DFT results

We ran DFT-PBEsol on TaTi2Mo5 [I4/mmm, tetragonal] and found that its formation enthalpy is -0.12 eV/atom.
When WS2 [P6_3mc, hexagonal] is calculated with rev-vdW-DF2 (remark: without LO-TO splitting), the maximum zone-center phonon frequency (no LO-TO splitting) is 381 cm⁻¹. In the lab, WS2 (P63/mmc) shows a highest zone-centre phonon of 438.3 cm⁻¹ (powder, 300 K, infrared reflectance).
We ran DFT-r2SCAN on RbK2TeH [P4/mmm, tetragonal] and found that its hole effective mass (harmonic mean over directions) is 0.919 m0.
We ran rigid-ion Morse (force field) on SrCu2O2 [I4_1/amd, tetragonal] (+2% [001] uniaxial strain) (remark: doubtful: it relaxed to a cell whose proportions differ from the given one's by over 8%) and found that its V/N is 13.7 Å3/atom.
When CdCN2 [I-4m2, tetragonal] is calculated with DFT-PBEsol, the static relative permittivity is 7.1.
We ran PET-MAD-S 1.6 (machine-learned potential) on Lu2WO6 [I-42m, tetragonal] and found that its min. optical phonon freq. at Γ (imag. as negative) is 65.06 cm⁻¹.
When ordered WS0.75Se1.25 [P3m1, trigonal] (biaxial ε∥ = +1.2%, (0001) plane) is calculated with rVV10, the min. optical phonon freq. at Γ (imag. as negative) is 14.78 cm⁻¹.
We ran HISS on TaW3Nb2 [Cmm2, orthorhombic] and found that its theoretical VBM–CBM gap is 0.00 eV.
We ran DFT (LDA) on K3Sr3P2Sb [P-62m] and found that its theoretical VBM–CBM gap is 0.32 eV.
When MnP [Cmcm] is calculated with DFT-PBEsol, the V/N is 11.1 Å3/atom. In experiments on MnP (Pnma), the volume is 12.34 Å³/atom (diffraction).
We ran vdW-DF on VBiO5 [C2/c, monoclinic] and found that its theoretical minimum direct band gap is 0.379 eV.
When Pd4GeSi [P4mm] is calculated with DFT-r2SCAN, the N(E) within ~0.2 eV of EF is 0.158 states/eV per atom, the unscreened plasma energy averaged over polarisation directions is 3.366 eV, the free-carrier plasma energy in the ab plane is 3.479 eV, the ħω_p,c is 3.126 eV, the (ρλ)_avg over directions is 31.19 10⁻¹⁶ Ω m² and the product of resistivity and electron mean free path in the ab plane is 28.33 10⁻¹⁶ Ω m².
When ordered Si0.5Sn0.5 [P6_3mc, hexagonal] (biaxial ε∥ = -0.5%, (0001) plane) is calculated with DFT-r2SCAN (remark: without LO-TO splitting), the maximum zone-center phonon frequency (no LO-TO splitting) is 355 cm⁻¹.
When AgCu [Pm-3m, cubic] (with the lattice vectors of PdCu) is calculated with OFR2 (remark: doubtful), the mean Fermi speed is 11.16 10⁵ m/s.
When Co3In2Ge [Cmmm] is calculated with r2SCAN+rVV10, the V/N is 13.7 Å3/atom.
We ran PET-MAD-S 1.6 (machine-learned potential) on ordered Al0.75Ga0.25O [P1, triclinic] (+1.2% [001] uniaxial strain) and found that its V/N is 14.8 Å3/atom.
When TiGe [P4/mmm, tetragonal] is calculated with DFT-HSE06, the N(E) within ~0.2 eV of EF is 0.398 states/eV per atom.
When SrPdAuSi2 [F222, orthorhombic] is calculated with DFT (LDA), the theoretical VBM–CBM gap is 0.00 eV.
When CaYNi2 [P4/mmm, tetragonal] is calculated with DFT-HSE06 (remark: without LO-TO splitting), the maximum zone-center phonon frequency (no LO-TO splitting) is 217 cm⁻¹.
When CsSiH2 [C2, monoclinic] is calculated with DFT-HSE06, the theoretical VBM–CBM gap is 2.97 eV.
When Mg3BN3 [P4/mmm, tetragonal] (at 16 gigapascals) is calculated with PET-MAD-S 1.6 (machine-learned potential) (remark: without LO-TO splitting), the maximum zone-center phonon frequency (no LO-TO splitting) is 1869 cm⁻¹.
We ran DFT-PBEsol on Nb2GaC [R3m, rhombohedral] and found that its N(E) within ~0.2 eV of EF is 0.388 states/eV per atom, its mean Fermi speed is 4.788 10⁵ m/s, its unscreened plasma energy averaged over polarisation directions is 4.593 eV, its free-carrier plasma energy in the ab plane is 5.363 eV, its ħω_p,c is 2.403 eV and its (ρλ)_avg over directions is 13.15 10⁻¹⁶ Ω m².
We ran DFT-r2SCAN on HfZrRu2P2 [P-4m2, tetragonal] and found that its formation enthalpy is -0.68 eV/atom.
We ran r2SCAN+D3(BJ) on LiHgCl3 [C2/m, monoclinic] and found that its formation enthalpy is -1.28 eV/atom.